DFT results

We ran r2SCAN+rVV10 on KFe2S4 in I4/m and found that its largest local moment is 2.81 μ_B, its μ_0M_s is 0.00 T, its modulus of the electron spin polarization P(EF) is 0.0 % and its magnetic energy difference ΔE = E_other − EFM (lowest-energy other order) is -304 meV per magnetic atom.
We ran r2SCAN on corundum-type vanadium trioxide and found that its largest local moment is 1.37 μ_B and its μ_0M_s is 0.00 T. As measured, V2O3 (R-3c) has an ordered moment of 1.2 μB (for V).
When orthorhombic CsNiAs in Pnma is calculated with r2SCAN, the largest local moment is 0.41 μ_B, the μ_0M_s is 0.00 T, the modulus of the electron spin polarization P(EF) is 0.0 % and the magnetic energy difference ΔE = E_other − EFM (lowest-energy other order) is -1 meV per magnetic atom.
When tetragonal Ni2MnF6 in P4_2/mnm is calculated with r2SCAN+U, the largest local moment is 4.24 μ_B, the μ_0M_s is 0.00 T and the magnetic energy difference ΔE = E_other − EFM (lowest-energy other order) is -26 meV per magnetic atom.
We ran r2SCAN on orthorhombic KFeZnP2 in Cccm and found that its largest local moment is 2.87 μ_B, its μ_0M_s is 0.00 T and its magnetic energy difference ΔE = E_other − EFM (lowest-energy other order) is -396 meV per magnetic atom.
When Cs2NiO2 in I4/mmm is calculated with PBE, the largest local moment is 1.17 μ_B, the μ_0M_s is 0.00 T and the magnetic energy difference ΔE = E_other − EFM (lowest-energy other order) is -6 meV per magnetic atom.
We ran r2SCAN+U on monoclinic NaFe4VO8 in C2/m and found that its largest local moment is 3.95 μ_B, its μ_0M_s is 0.15 T and its magnetic energy difference ΔE = E_other − EFM (lowest-energy other order) is -217 meV per magnetic atom.
When MnRhP in Pnma is calculated with r2SCAN, the largest local moment is 3.56 μ_B, the μ_0M_s is 0.97 T, the modulus of the electron spin polarization P(EF) is 20 % and the magnetic energy difference ΔE = E_other − EFM (lowest-energy other order) is 42 meV per magnetic atom. In the lab, MnRhP (P-62m) shows a saturation moment per atom of 1.067 μB (single crystal, 2 K, SQUID magnetometry).
We ran r2SCAN+U on monoclinic Na2CuNiO4 in C2/m and found that its largest local moment is 0.98 μ_B, its μ_0M_s is 0.00 T and its magnetic energy difference ΔE = E_other − EFM (lowest-energy other order) is -6 meV per magnetic atom.
We ran r2SCAN on monoclinic Sr4NiCo2O9 in C2/m and found that its largest local moment is 2.49 μ_B, its μ_0M_s is 0.01 T, its modulus of the electron spin polarization P(EF) is 4 % and its magnetic energy difference ΔE = E_other − EFM (lowest-energy other order) is -12 meV per magnetic atom.
We ran PBE on cubic Ba2SmMoO6 in Fm-3m (remark: 4f moments left out) and found that its largest local moment is 0.08 μ_B, its μ_0M_s is 0.01 T, its modulus of the electron spin polarization P(EF) is 7 % and its magnetic energy difference ΔE = E_other − EFM (lowest-energy other order) is 0.0 meV per magnetic atom.
When orthorhombic Li5FeN2 in Immm is calculated with r2SCAN, the largest local moment is 2.48 μ_B, the μ_0M_s is 0.40 T and the magnetic energy difference ΔE = E_other − EFM (lowest-energy other order) is 7.9 meV per magnetic atom.
We ran r2SCAN on monoclinic Li5Ni3O8 in P2/c and found that its largest local moment is 0.82 μ_B, its μ_0M_s is 0.00 T and its magnetic energy difference ΔE = E_other − EFM (lowest-energy other order) is -1 meV per magnetic atom.
When orthorhombic europium orthosilicate (Eu2SiO4) in Fddd is calculated with r2SCAN, the largest local moment is 6.71 μ_B, the μ_0M_s is 1.57 T and the magnetic energy difference ΔE = E_other − EFM (lowest-energy other order) is 5 meV per magnetic atom. Experiment gives Eu2SiO4 (P21/c) an ordered moment of 6.45 μB (for Eu, saturation magnetization per Eu ion). Experiment gives Eu2SiO4 (orthorhombic, Pnma) a saturation moment per atom of 1.86 μB (single crystal, 0 K).
We ran r2SCAN+U on monoclinic Tl2AgVCl6 in C2/m and found that its largest local moment is 1.76 μ_B, its μ_0M_s is 0.00 T and its magnetic energy difference ΔE = E_other − EFM (lowest-energy other order) is -1 meV per magnetic atom.
When Co2GeO4 in Fd-3m is calculated with r2SCAN+U (remark: the magnetic order is undecided), the largest local moment is 2.62 μ_B. In the lab, it shows an ordered moment of 3.2 μB (cubic, for Co, 4.2 K).
When monoclinic TiTaO4 in C2/m is calculated with r2SCAN+U, the largest local moment is 0.68 μ_B, the μ_0M_s is 0.00 T and the magnetic energy difference ΔE = E_other − EFM (lowest-energy other order) is -5 meV per magnetic atom.
We ran r2SCAN on rhombohedral MgMnN2 in R-3m and found that its largest local moment is 2.56 μ_B, its μ_0M_s is 0.00 T and its magnetic energy difference ΔE = E_other − EFM (lowest-energy other order) is -38 meV per magnetic atom.
We ran r2SCAN on rhombohedral UTa4N5 in R-3m (remark: the magnetic order is undecided) and found that its largest local moment is 1.41 μ_B, its μ_0M_s is 0.21 T, its modulus of the electron spin polarization P(EF) is 42 % and its magnetic energy difference ΔE = E_other − EFM (lowest-energy other order) is 4 meV per magnetic atom.
When hexagonal CsFe2O4 in P6_322 is calculated with r2SCAN, the largest local moment is 3.12 μ_B, the μ_0M_s is 0.00 T and the magnetic energy difference ΔE = E_other − EFM (lowest-energy other order) is -323 meV per magnetic atom.
We ran r2SCAN on hexagonal ScTiFe3Al in P6_3mc and found that its largest local moment is 2.27 μ_B, its μ_0M_s is 0.52 T and its modulus of the electron spin polarization P(EF) is 32 %.
We ran r2SCAN+U on hexagonal Ba2CrOsO6 in P-6m2 and found that its largest local moment is 2.27 μ_B and its μ_0M_s is 0.00 T.
We ran r2SCAN on orthorhombic NpFeSi in Pnma and found that its largest local moment is 3.39 μ_B, its μ_0M_s is 0.00 T and its modulus of the electron spin polarization P(EF) is 0.0 %.
When TiCoH4 in P4/nmm is calculated with r2SCAN, the largest local moment is 1.21 μ_B, the μ_0M_s is 0.00 T, the modulus of the electron spin polarization P(EF) is 0.0 % and the magnetic energy difference ΔE = E_other − EFM (lowest-energy other order) is -56 meV per magnetic atom.
We ran PBE on tetragonal Eu3O3Br2 in P4/nmm and found that its largest local moment is 6.23 μ_B, its μ_0M_s is 1.24 T, its modulus of the electron spin polarization P(EF) is 100 % and its magnetic energy difference ΔE = E_other − EFM (lowest-energy other order) is 1 meV per magnetic atom.
When Fe2F5 in C2 is calculated with r2SCAN+U, the largest local moment is 4.05 μ_B, the μ_0M_s is 0.64 T and the magnetic energy difference ΔE = E_other − EFM (lowest-energy other order) is -28 meV per magnetic atom.
We ran r2SCAN+rVV10 on Na2CoCl4 in Pnma (remark: the magnetic order is undecided) and found that its largest local moment is 2.50 μ_B, its μ_0M_s is 0.00 T and its magnetic energy difference ΔE = E_other − EFM (lowest-energy other order) is 0.0 meV per magnetic atom.
We ran r2SCAN on AgCo2SeCl3 in R-3m (remark: the magnetic order is undecided) and found that its largest local moment is 2.58 μ_B and its μ_0M_s is 0.00 T.
We ran r2SCAN on rhombohedral FeAl3O6 in R3 and found that its largest local moment is 3.86 μ_B, its μ_0M_s is 0.00 T and its magnetic energy difference ΔE = E_other − EFM (lowest-energy other order) is -1 meV per magnetic atom.
When Ba3Ir2O9 in R-3m is calculated with r2SCAN+rVV10, the largest local moment is 0.91 μ_B, the μ_0M_s is 0.00 T and the magnetic energy difference ΔE = E_other − EFM (lowest-energy other order) is -148.4 meV per magnetic atom.
We ran r2SCAN on triclinic LaGdBe2O5 in P-1 and found that its largest local moment is 6.87 μ_B, its μ_0M_s is 0.00 T and its magnetic energy difference ΔE = E_other − EFM (lowest-energy other order) is 0.0 meV per magnetic atom.
When cubic Ra2LaReO6 in Fm-3m is calculated with HSE06, the largest local moment is 0.90 μ_B, the μ_0M_s is 0.00 T and the magnetic energy difference ΔE = E_other − EFM (lowest-energy other order) is -20 meV per magnetic atom.